Calculated properties

DFT-PBEsol predicts that Al2AsSb (P-4m2) (+2% biaxial strain in the (001) plane) has a volume of 26 Å^3/atom.

PET-OMat-S (machine-learned potential) gives WZrK2O6 (P4/mmm) (at 12 GPa) a volume of 13 Å^3/atom.

PET-MAD-S 1.6 (machine-learned potential) predicts that WTi2SnS8 (C2/m) (+1% uniaxial strain along [001]) has a volume of 21 Å^3/atom.

DFT-PBE predicts that InI3O9 (P6_3) has a volume of 17 Å^3/atom. When it is measured, the volume is 15.97 Å³/atom (293 K, diffraction).

PET-OMAD-S (machine-learned potential) gives TaSi2CGe2 (P3m1) a volume of 15 Å^3/atom.

rigid-ion Morse (force field) gives Zn2MgO3 (P3m1) a volume of 12 Å^3/atom.

DFT-PBEsol predicts that Al4InSb5 (R3m) (at 1 GPa) has a volume of 30 Å^3/atom.

PBE+U gives MnZn7Ge4O16 (P-1) a volume of 12 Å^3/atom.

PET-MAD-S 1.6 (machine-learned potential) gives PdSe (P6_3/mmc) a volume of 19 Å^3/atom. When PdSe (P42/mbc) is measured, the volume is 19.50 Å³/atom (153 K, diffraction).

rev-vdW-DF2 predicts that Al4Se3S (P3m1) has a volume of 24 Å^3/atom.

DFT-PBE gives galena (PbS) (Fm-3m) (+0.75% biaxial strain in the (001) plane) a volume of 27 Å^3/atom. Measurements on unstrained PbS (Fm-3m) find a volume of 25.91 Å³/atom (150 K, diffraction).

rev-vdW-DF2 predicts that bcc Mo (at 3 GPa) has a volume of 16 Å^3/atom. Measurements on Mo (Im-3m) at ambient pressure find a volume of 15.58 Å³/atom (diffraction).

PET-OMat-S (machine-learned potential) predicts that Al4AgAu (Cccm) has a volume of 18 Å^3/atom.

DFT-PBEsol gives Sn3Ni4Si (Pm) (+3% biaxial strain in the (010) plane) a volume of 15 Å^3/atom.

DFT-PBE predicts that Y2AgGa (P4/mmm) (at 6 GPa) has a volume of 22 Å^3/atom.

PET-OMat-S (machine-learned potential) predicts that NbCrHfN3 (Imm2) (at 16 GPa) has a volume of 10 Å^3/atom.